Simulation summary

Co1 Fe1 Ga1 V1 (space group F4̄3m, No. 216), (001) biaxial strain, ε = +0.8% by r²SCAN (remark: doubtful) → volume 11.7 Å³/atom
K1 N3 (space group P4/mmm, No. 123) by MS1 → volume 17.9 Å³/atom; vs expt.: K1 N3 (I4/mcm): volume 16.62 Å³/atom (diffraction)
Fe4 Si3 Sn1 Y2 (space group Amm2, No. 38) by HSE → volume 17.3 Å³/atom
Ge3 Mo1 Si1 V1 (space group Cm, No. 8) by HSE12 → calculated band gap 0.00 eV
Ag2 Al1 As1 S4 (space group P1, No. 1), (001) biaxial strain, ε = +1.6% by GGA-PBEsol → lattice constant a 5.105 Å, lattice constant b 6.060 Å, lattice constant c 6.394 Å, density 4.368 g/cm³, mean distance to the nearest neighbour 2.326 Å, shortest distance from S to its first shell of neighbours 2.200 Å
Al1 Ga4 N3 P1 Sb1 (space group Cm, No. 8) by r²SCAN → formation energy -0.29 eV/atom
Bi2 Ge3 Rb4 Sb2 Sn1 (space group Cm, No. 8) by r²SCAN → shear modulus (Hill average) 15.12 GPa, Young's modulus (Hill average) 37.76 GPa, highest zone-centre vibration of the computed cell 205.2 cm⁻¹, energy of mixing from Rb2Sn2SbBi and Rb2Ge2SbBi in the P3m1 structure 10.68 meV/atom, Poisson's ratio (Hill average) 0.249, longitudinal speed of sound in a polycrystal 2.984 km/s
Mg3 N2 (space group P6₃/mmc, No. 194), (0001) biaxial strain, ε = -0.75% by r²SCAN → volume 12.4 Å³/atom
Li3 S4 Ta1 (space group P4̄3m, No. 215) by HSE → calculated smallest direct gap 4.542 eV
Ag1 Cu1 Hg1 Si1 Te4 (space group I4̄, No. 82) by r²SCAN+rVV10 → volume 29.2 Å³/atom
GaAl2AsSb2 (space group P3m1) by GGA-PBEsol → formation energy -0.17 eV/atom
MgGe2 (space group R-3m) by r²SCAN → elastic constant C13 36.59 GPa, elastic constant C33 99.02 GPa, elastic constant C44 24.36 GPa, Poisson's ratio (Hill average) 0.269, longitudinal speed of sound in a polycrystal 4.749 km/s, transverse speed of sound in a polycrystal 2.672 km/s